Calculated properties

Ca2FeO2F2 (I4/mmm) was studied in r²SCAN-L (remark: doubtful: it includes the strain energy of another functional's geometry), where its formation energy equals -3.0 eV per atom. Within LDA, Hf<sub>2</sub>MoPt (Fm-3m) is found to have a density of states within about 0.2 eV of the Fermi level of 0.346 states/eV per atom and a mean Fermi velocity of 4.836 10⁵ m/s. Within GGA-PBEsol, Ba<sub>2</sub>CoGa (R3m) (uniaxial [11-20] strain of +1%) is found to have a density of states within about 0.2 eV of the Fermi level of 1.165 states/eV per atom, an energy relative to the unstrained cell of 0.037 meV/atom and a uniaxial stress, positive in tension of 0.059 GPa. Experimentally, ZnSiAs2 (I-42d) has a hole mobility of 50 cm²/(V s) (chalcopyrite, 4e+14 carriers per cm³, 298 K, p-type, undoped) and a hole mobility of 50 cm²/(V s) (chalcopyrite, 298 K). Within PBEsol on HSE06 bands + SOC, chalcopyrite zinc silicon arsenide (remark: doubtful) is found to have a hole mobility at 300 K (mean over directions) of 667.6 cm²/(V s), a hole mobility at 300 K (in the basal plane) of 547.1 cm²/(V s) and a hole mobility at 300 K (along c) of 908.8 cm²/(V s). In the lab, unstrained SrFeO3 (Pm-3m) shows a saturation moment per atom of 0.7 μB (in a saturating field, 4 K, pulsed-field magnetization along [111]). Within r²SCAN, cubic perovskite SrFeO3 (Pm-3m) (+4.5% uniaxial strain along [001], other dimensions held) is found to have a magnetic moment of 0.8 μB per atom. Within HSE, Ga3Al2AsSb4 (Imm2) (-1.5% uniaxial strain along [010]) is found to have a lowest optical phonon at the zone centre (negative if imaginary) of 48.90 cm⁻¹. Within AM05, Pb<sub>3</sub>Zr<sub>2</sub>SnO<sub>9</sub> (P3m1) is found to have an electron effective mass of 0.37 electron masses. K<sub>2</sub>ThSnSe<sub>4</sub> (P2/m) was studied in r²SCAN, where its volume equals 31 Å³ per atom. Ta<sub>2</sub>CN (Amm2) was studied in vdW-DF-cx, where its volume equals 12 Å³ per atom. Experimentally, unstrained In (I4/mmm) has a resistivity of 8.2 μΩ cm (273 K). indium (In) (I4/mmm) (uniaxial [001] strain of +2%) was studied in r²SCAN, where its phonon-limited resistivity at 300 K equals 10 μΩ cm. CsNaPH (P3m1) was studied in rMGGAC, where its hole mass (harmonic mean over directions) equals 1.622 m_e. Within HSE, ZrAuCu4 (F-43m) (remark: without LO-TO splitting) is found to have a highest zone-center phonon of 318 cm⁻¹. ordered K<sub>0.5</sub>Li<sub>1.5</sub>O (Pn-3m) was studied in GGA-PBEsol, where its electron effective mass equals 0.50 electron masses. Experimentally, GaSe (P63/mmc) has a highest zone-centre phonon of 306.4 cm⁻¹ (hexagonal layered (beta), single crystal, Raman scattering). Within rev-vdW-DF2, β-gallium selenide (remark: without LO-TO splitting) is found to have a highest zone-center phonon of 297 cm⁻¹. HfSnSi<sub>2</sub>O<sub>8</sub> (I-4m2) was studied in r²SCAN, where its lowest optical phonon at the zone centre (negative if imaginary) equals 144.8 cm⁻¹, its mean lattice thermal conductivity at 300 K equals 11.96 W/(m K), its lattice thermal conductivity across the c axis at 300 K equals 11.99 W/(m K), its lattice thermal conductivity along the c axis at 300 K equals 11.88 W/(m K) and its mean lattice thermal conductivity at 300 K with a single isotope of each element equals 12.04 W/(m K). Ag<sub>6</sub>P<sub>2</sub>O<sub>6</sub>SeS (R3) was studied in LDA, where its electron effective mass equals 0.29 electron masses.